PBEsol run on LiIBr2 [P63/mmc, #194] finished: atomic volume = 30 Å³/atom
PBEsol run on Hg2SiS4 [I-42m, #121] finished: atomic volume = 24 Å³/atom
r2SCAN run on Y4AsBi3 [Cmmm] finished: atomic volume = 30 Å³/atom
LDA run on ordered SnZnS1.5Se0.5 [P3m1, #156] finished: atomic volume = 25 Å³/atom
PBEsol run on β-SrCN2, at 8 gigapascals finished: atomic volume = 15 Å³/atom [experiment: SrCN2 (R-3m) at ambient pressure: volume = 17.12 Å³/atom (293 K, diffraction)]
HSE06 run on CaMnF6 [R-3, #148], uniaxial strain ε = -3% along [0001] finished: atomic volume = 16 Å³/atom
r2SCAN run on BaCaBeSb2 [Cmc21], +1.6% biaxial strain in the (100) plane finished: atomic volume = 31 Å³/atom
r2SCAN run on ordered Mg0.75Hg0.25Te [P-43m, #215] finished: atomic volume = 34 Å³/atom
SevenNet-l3i5 (machine-learned potential) run on KHS [P21/m] finished: atomic volume = 24 Å³/atom
MACE-MPA-0+D3(BJ) (machine-learned potential) run on InSbSeTe2 [C2/m] finished: atomic volume = 30 Å³/atom
LDA run on SrMgSe2 [R3m, #160] finished: atomic volume = 24 Å³/atom
HSE06 run on NbAs [P-6m2, #187] finished: atomic volume = 17 Å³/atom [experiment: NbAs (I41md): volume = 17.39 Å³/atom (diffraction)]
MACE-MPA-0 (machine-learned potential) run on Sc4NSe3 [Cmmm, #65] finished: atomic volume = 18 Å³/atom
PBEsol run on GaN, ε_biax = +2% in the (10-10) plane finished: atomic volume = 12 Å³/atom [experiment: unstrained GaN (P63mc): volume = 11.52 Å³/atom (diffraction)]
r2SCAN+rVV10 run on ScTiMn4 [F-43m, #216] (remark: doubtful) finished: atomic volume = 13 Å³/atom
B3LYP run on RbNaMgO2 [C2/c, #15], ε_biax = +3% in the (001) plane finished: atomic volume = 17 Å³/atom